Simulation summary

RhCo (R-3m), ε_biax = +1.5% in the (0001) plane by PBE => net moment 1.20 μB per atom
Li6Hf2O7 (C2/c) by GLLB-SC => calculated smallest direct gap 7.802 eV
Hg2AsBr (P3m1) by PBEsol (remark: doubtful) => mean distance to the nearest neighbour 2.644 Å
ordered Hg0.625Zn0.375S0.875Se0.125 (P3m1), ε_biax = -0.5% in the (11-20) plane by Stillinger-Weber (force field) => energy relative to the unstrained cell 0.424 meV/atom, mean in-plane stress, positive in tension -0.592 GPa
ordered PbSe0.5Te0.5 (R3m) by PBEsol => calculated band gap 0.42 eV [expt.: PbSe0.5Te0.5 (alloy, Fm-3m): band gap = 0.3 eV (300 K, optical gap)]
Pb2ZrSnO6 (Amm2) by MS2 (remark: doubtful: it includes the strain energy of another functional's geometry) => energy relative to the Pmm2 order -8.262 meV/atom
ordered SnS0.5Se0.5 (Amm2), ε_biax = -1.5% in the (001) plane by HSE06@PBE => calculated band gap 0.31 eV
NaTlZn2F6 (Pmm2), at 2.5 GPa by WC => mean electron mass 0.60 electron masses
thortveitite-type Mg2As2O7 by PBEsol => energy of formation -1.93 eV per atom
Fe2S3 (R-3c), -3% strain applied along the [0001] axis by r2SCAN => volume 13.6 Å³ per atom
ordered Mg0.875Zn0.125O (P2/m) by PBE+D3(BJ) => hole mass (harmonic mean over directions) 2.507 m_e
SiC (P-6m2), ε_biax = +2.4% in the (0001) plane by rev-vdW-DF2 => calculated band gap 1.35 eV [expt.: unstrained SiC (4H, P63mc): band gap = 3.26 eV (indirect)]
NbSiC2 (P3m1) by SevenNet-0 (machine-learned potential) => energy of formation -0.10 eV per atom
CaSn3O4, sheet by PW91 => calculated band gap 1.88 eV
wurtzite AlN (P63mc), +3% strain applied along the [11-20] axis by r2SCAN => calculated band gap 4.70 eV [expt.: unstrained AlN (wurtzite, P63mc): band gap = 6.23 eV (direct)]
YNbO4 (Cmmm), pressurized to 2.5 GPa by PBE => hole mass (harmonic mean over directions) 2.277 m_e
Hf3Zr2C4N (Cm) by PET-OMat-S (machine-learned potential) (remark: without LO-TO splitting) => top optical phonon 642 cm⁻¹
Ca3BaS (Pm-3m) by PET-OMAD-S (machine-learned potential) => bulk modulus 29 GPa
CoCu2 (I4/mmm) by MEAM (force field) => lowest optical phonon at the zone centre (negative if imaginary) 146.8 cm⁻¹
HfWTaC3 (P3m1) by MS2 (remark: doubtful: it includes the strain energy of another functional's geometry) => energy of formation -0.46 eV per atom
GeSSe, sheet, at the lattice parameters of PtSSe by PBEsol => mean distance to the nearest neighbour 2.507 Å, height between the outermost atoms 2.826 Å, mean distance from the Ge site to its 6 nearest neighbours 2.520 Å
Co4NiSi10 (C2/m), -1.6% strain applied along the [001] axis by PBE => lattice constant a 12.62 Å, lattice constant b 3.819 Å, lattice constant c 9.261 Å, density 4.962 g/cm³, mean distance to the nearest neighbour 2.308 Å, shortest distance from Si to its first shell of neighbours 2.292 Å
PtCu3 (Pm-3m), at 2.5 GPa by PBEsol => volume 12.2 Å³ per atom
HfZr2Ta3N6 (Pmm2) by r2SCAN => density of states within about 0.4 eV of the Fermi level 0.344 states/eV per atom